Computed values

Calculations on Ti4PdPt3Ge4 in P-43m with r2SCAN meta-GGA yield an atomic volume of 17.5 A^3/atom.

Calculations on MgLaPd2Ge in I-4m2 with rev-vdW-DF2 yield an atomic volume of 20.9 A^3/atom.

With optB86b-vdW, we obtain for ordered KGe0.5Sn0.5Bi in P3m1 an atomic volume of 36.2 A^3/atom.

Calculations on Ba4Sc4AsP3 in I4mm with HISS yield an atomic volume of 32.4 A^3/atom.

Calculations on ordered Sn0.5Ge0.5Se2 in I-4 with rev-vdW-DF2 (remark: doubtful: it relaxed to a cell whose proportions differ from the given one's by over 8%) yield an atomic volume of 29.4 A^3/atom.

Calculations on NiPt2B3 in C2/m with r²SCAN+rVV10 yield an atomic volume of 10.5 A^3/atom.

With r2SCAN meta-GGA, we obtain for Hf2GeC in P4/mmm an atomic volume of 16.2 A^3/atom.

With DFT (PBEsol), we obtain for Ba2Bi2O2S3 in C2/m (-0.75% biaxial strain in the (100) plane) an atomic volume of 23.8 A^3/atom.

Calculations on Be6S5O in P31m with DFT (PBEsol) yield an atomic volume of 12.7 A^3/atom.

Calculations on HfNb2Te6 in P-31m with rVV10 yield an atomic volume of 28.8 A^3/atom.

With HSE06 hybrid DFT, we obtain for LaSc2Ni in P4/mmm an atomic volume of 23.1 A^3/atom.

With rVV10, we obtain for InGa3Te2Se2 in R3m an atomic volume of 29.7 A^3/atom.

With MACE-MPA-0+D3(BJ) (machine-learned potential), we obtain for Te2Se in R3m (-2% (0001) biaxial strain) an atomic volume of 28.8 A^3/atom.

With PET-OMAD-S+D3(BJ) (machine-learned potential), we obtain for PNO in Cc an atomic volume of 12.3 A^3/atom.

With DFT (PBEsol), we obtain for ZrNi2Si2 in I4/mmm (-2.25% (110) biaxial strain) an atomic volume of 13.1 A^3/atom. As measured, unstrained ZrNi2Si2 (I4/mmm) has a volume of 13.61 Å³/atom (diffraction).

With HSE06 hybrid DFT, we obtain for YCo4Sn in Cmmm an atomic volume of 16.6 A^3/atom.

With MS-B86bl, we obtain for VSb2 in I4/mcm an atomic volume of 19.8 A^3/atom. Experiment gives it a volume of 20.18 Å³/atom (293 K, diffraction).

Calculations on Ta5Mo in P4/mmm with MACE-MPA-0 (machine-learned potential) yield an atomic volume of 17.8 A^3/atom.

Calculations on LuYO4 in Cm with SevenNet-0 (machine-learned potential) (remark: doubtful: it relaxed to a cell whose proportions differ from the given one's by over 8%) yield an atomic volume of 12.6 A^3/atom.

With r2SCAN meta-GGA, we obtain for ordered Ge0.75Sn0.25Te in I-42m (remark: doubtful: it relaxed to a cell whose proportions differ from the given one's by over 8%) an atomic volume of 31.9 A^3/atom.

Calculations on Ge3S5Se in Cm (+3% (001) biaxial strain) with rVV10 yield an atomic volume of 21.7 A^3/atom.

With HSE06 hybrid DFT, we obtain for Cu2ZnAsS4 in I-42m an atomic volume of 19.6 A^3/atom.

With LC-ωPBE, we obtain for Ag2ZnSnS4 in I-4 (at 4 GPa) an atomic volume of 21.3 A^3/atom.

With rev-vdW-DF2, we obtain for PdPt2Al3 in P4/mmm an atomic volume of 14.5 A^3/atom.

With SevenNet-l3i5+D3(BJ) (machine-learned potential), we obtain for SiSe2 in C222_1 an atomic volume of 28.0 A^3/atom. In the lab, SiSe2 (Ibam) shows a volume of 28.25 Å³/atom (diffraction).

Calculations on MgY3N in Pm-3m with optB86b-vdW yield an atomic volume of 22.7 A^3/atom.

Calculations on Zr2Nb2CN in P2/m with HSE06 hybrid DFT yield an atomic volume of 14.9 A^3/atom.

Calculations on In3AlP4 in Pm with r2SCAN meta-GGA yield an atomic volume of 24.3 A^3/atom.

Calculations on ordered Mg0.5Cd0.25Zn0.25O in Cm (-0.5% (001) biaxial strain) with DFT (PBEsol) yield an atomic volume of 12.8 A^3/atom.

Calculations on MgFeO4 in Pnc2 with HSE06 hybrid DFT yield an atomic volume of 9.9 A^3/atom.

With DFT (PBEsol), we obtain for TiPtNiZn in I-4m2 ([100] axis strained uniaxially by -1.5%) an atomic volume of 13.3 A^3/atom.

Calculations on Ti2Rh in I4/mmm with HSE06 hybrid DFT yield an atomic volume of 15.1 A^3/atom.